Simulation summary

PW91 gives GeSiO3 (Amm2, No. 38) a theoretical minimum direct energy gap of 2.973 eV.
HSE06@PBE predicts that Ba2BiTaO6 (R-3) (+2.4% biaxial strain in the (10-10) plane) (remark: doubtful: the cells may differ in a second way, such as a distortion that only some of them made, so their differences needn't come from the stated change) has a theoretical minimum direct energy gap of 3.523 eV. In experiments on Ba2BiTaO6 (R-3), the band gap is 3.2 eV (film, 40 nm, optical absorption).